{"formula": "NbCl4 (niobium tetrachloride)", "sg": "C2/m", "xc": "PBE+D3(BJ)", "calculated VBM–CBM gap [eV]": 1.0}
{"formula": "Ga3AlO6 (gallium aluminum oxide)", "sg": "R3", "xc": "B3LYP", "calculated VBM–CBM gap [eV]": 5.5, "experimental value": "Al0.5Ga1.5O3 (alloy, monoclinic beta, C2/m): band gap = 5.15 eV (film, XPS energy loss onset)"}
{"formula": "Ga3AlN4 (gallium aluminum nitride)", "sg": "Cm", "case": "(010) surface plane, 4.7 Å film", "xc": "LDA", "calculated VBM–CBM gap [eV]": 1.4, "experimental value": "Al0.25Ga0.75N (alloy, amorphous): optical gap = 4.1 eV (film, from transmission cutoff near 300 nm, UV-visible transmission)"}
{"formula": "CoP2 (cobalt diphosphide)", "sg": "P2_1/c", "case": "(010) surface plane, 8.3 Å film", "xc": "PBE", "calculated VBM–CBM gap [eV]": 0.0, "experimental value": "bulk CoP2 (P21/c): band gap = 0.34 eV (powder, temperature dependence of resistivity)"}
{"formula": "SnGeTe2", "sg": "Cm", "case": "(010) surface, 6.5 Å film", "xc": "PBEsol", "calculated VBM–CBM gap [eV]": 0.3}
{"formula": "CdSe2O5", "sg": "C2/c", "case": "(001) surface plane, 5.2 Å film", "xc": "PBEsol", "calculated VBM–CBM gap [eV]": 3.3}
{"formula": "AlBNAs", "sg": "P-6m2", "xc": "r2SCAN+rVV10", "remark": "doubtful: so small a gap may close between the k-points", "calculated VBM–CBM gap [eV]": 0.0}
{"formula": "ZrTiO4", "sg": "P21", "xc": "PBEsol", "calculated VBM–CBM gap [eV]": 2.6, "experimental value": "ZrTiO4 (alloy, Pbcn): band gap = 3.65 eV (diffuse reflectance at room temperature)"}
{"formula": "cubic lithium iodide", "xc": "PBE", "calculated VBM–CBM gap [eV]": 4.3, "experimental value": "band gap = 6.1 eV (NaCl structure)"}
{"formula": "sinoite (disilicon dinitride oxide)", "case": "(110) surface plane, 4.7 Å film", "xc": "PBE0", "calculated VBM–CBM gap [eV]": 5.6}
{"formula": "CdZnSeTe", "sg": "P3m1", "case": "(11-20) surface, 6.4 Å film", "xc": "PBEsol", "calculated VBM–CBM gap [eV]": 1.9}
{"formula": "GaInPSb", "sg": "Pmm2", "xc": "PBE", "calculated VBM–CBM gap [eV]": 0.0}
{"formula": "Zr3GeO8", "sg": "I-42m", "xc": "HSE06@PBE", "calculated VBM–CBM gap [eV]": 6.0}
{"formula": "Si2GeSn", "sg": "P3m1", "case": "(11-20) surface plane, 6.2 Å film, hydrogen-capped", "xc": "HSE06", "calculated VBM–CBM gap [eV]": 2.7}
{"formula": "Al5AsSb4", "sg": "R3m", "case": "(11-20) surface plane, 6.4 Å film", "xc": "PBEsol", "calculated VBM–CBM gap [eV]": 0.0}
{"formula": "BaSi", "sg": "Cmcm", "case": "(001) surface, 4.1 Å film", "xc": "PBEsol", "calculated VBM–CBM gap [eV]": 0.0}